crystal; space group; system; theory; remark; volume per atom [Å³/atom]; measured
hafnium silicate; F-43m, No. 216; under uniaxial strain of +1.2% in the [110] direction; MACE-MPA-0 (machine-learned potential); -; 23; unstrained HfSiO4 (I41/amd): volume = 10.73 Å³/atom (diffraction)
CdAsP; C2, No. 5; -; PET-OMat-S (machine-learned potential); -; 25; -
Ba4Ge2N4Br2ICl; P1; -; PBEsol; -; 28; -
Hf2NbVN4; Cm; -; PBEsol; -; 11; -
Cd5BeSe4Te2; P3m1, No. 156; -; r²SCAN; -; 29; -
Au5Co; Cmmm, No. 65; NSP calculation; PBEsol; -; 16; -
Re7Fe; Fm-3m, No. 225; -; r²SCAN; doubtful; 14; -
K2BaPtO4; I-4m2, No. 119; -; SCAN; -; 17; -
Cr3AlN2; P63/mmc, No. 194; -; r²SCAN; -; 11; -
Hf3NbRh12; Im-3m, No. 229; at 2 gigapascals; PET-MAD-S 1.6 (machine-learned potential); -; 15; -
AgInTe2; P3m1; -; LDA; -; 33; AgInTe2 (I-42d): volume = 33.02 Å³/atom (diffraction)
Ca4GeTe2S3; C2, No. 5; under uniaxial strain of -1.6% in the [100] direction; r²SCAN; -; 27; -
C2H7N3O2; P-1; at 4 GPa; PET-OMAD-S+D3(BJ) (machine-learned potential); -; 7; C2H7N3O2 (P-1) at ambient pressure: volume = 7.98 Å³/atom (293 K, diffraction)
PbLa2Nb2O9; I4/mmm; -; r²SCAN; -; 14; -
ordered Ta0.5Nb0.5WCo4; P3m1, No. 156; -; HSE06; -; 12; -
Sr2LuNbO6; C2/m; -; r²SCAN; -; 14; -
Ag; Im-3m; at 5 GPa; PBEsol; -; 16; Ag (Fm-3m) at ambient pressure: volume = 17.05 Å³/atom (293 K, diffraction)
La3ZnO; Pm-3m, No. 221; -; PBEsol; -; 24; -
C8H6N2O2Te4; P-1, No. 2; -; HSE06+D3(BJ); -; 14; -
In3GaAl2Sb6; C222, No. 21; -; SevenNet-l3i5 (machine-learned potential); -; 33; -
MgInH5; Immm, No. 71; -; PBEsol; -; 12; -
Al3Te2Se2; C2/m, No. 12; +1.5% (100) biaxial strain; PBEsol; -; 23; -
ordered Mg0.5Cd0.25Zn0.25Te; C2, No. 5; -; PET-OMat-S+D3(BJ) (machine-learned potential); -; 32; -
TaNi7; Fm-3m, No. 225; -; mBEEF; -; 11; -